Calculated properties

Task: estimate the r²SCAN+U result for the copper tin tantalum oxide Cu3Sn2Ta2O12 (Pn-3).
Answer: density 7.51 g/cm³

Task: estimate the r2SCAN result for the potassium copper titanium sulfide KCuTiS3 (Cmcm).
Answer: magnetic moment 0.00 μB/atom

Q: What does r2SCAN give for Ba1 Co1 O9 Si3 (P-6c2)?
A: The density is 3.96 g/cm³ and the cohesive energy is 5.93 eV/atom.

Task: estimate the r²SCAN0 result for Ca7CuMg16F48 (C2/m).
Answer: computed band gap 6.28 eV

Q: What does r2SCAN give for the ruthenium silicide RuSi64 (P-43m)?
A: The volume is 19.9 Å³/atom.

Q: What does r2SCAN give for LiSrCaMg2ScN4 (P21/m)?
A: The shear modulus is 67 GPa and the Young's modulus is 164 GPa.

Task: estimate the HSE06+TS (on r²SCAN+rVV10's structures) result for CdF2·2H2O (I-4m2) (scheme: MBD-FI, parts: layers).
Answer: exfoliation energy in HSE06+TS 96.1 meV/Å²

Q: What does r²SCAN+rVV10 give for B8 Eu1 F32 Mg3 (C2/m) (remark: the magnetic order is undecided)?
A: The largest atomic moment is 6.78 μB, the magnetisation is 0.16 T and the lead of parallel spins over the best other order is 0.0 meV per magnetic atom.

Task: estimate the PBEsol result for intermetallic ScPd2 (P6222).
Answer: magnetic moment 0.00 μB/atom

Task: estimate the r2SCAN result for Al4 As2 Cs1 Os6 Ru4 Ti4 (I4/mmm).
Answer: formation energy -0.60 eV/atom

Q: What does r²SCAN+rVV10 give for the palladium telluride PdTe3 (P2/m)?
A: The magnetic moment is 0.00 μB/atom.

Q: What does r2SCAN give for a (11-20) slab of zirconium aluminum carbide Zr5Al3C (P63/mcm)?
A: The surface energy is 1.85 J/m2.

Q: What does r²SCAN+U give for the nickel iridium oxide Ni29Ir2O32 (C2/m)?
A: The density is 7.31 g/cm³ and the energy above competing phases is 65 meV/atom.

Q: What does OFR2 give for calcium nickel nitride (P42/mmc)?
A: The volume is 14.4 Å³/atom.
Experiment gives it a volume of 14.98 Å³/atom (diffraction).

Q: What does r2SCAN give for Cr2 Hf1 In1 K2 Se8 (C2)?
A: The bulk modulus is 31 GPa.

Task: estimate the r2SCAN result for a neutral missing O atom in hafnium titanium oxide HfTi2O6 (P-31m).
Answer: change of the net moment by a vacancy 2 μB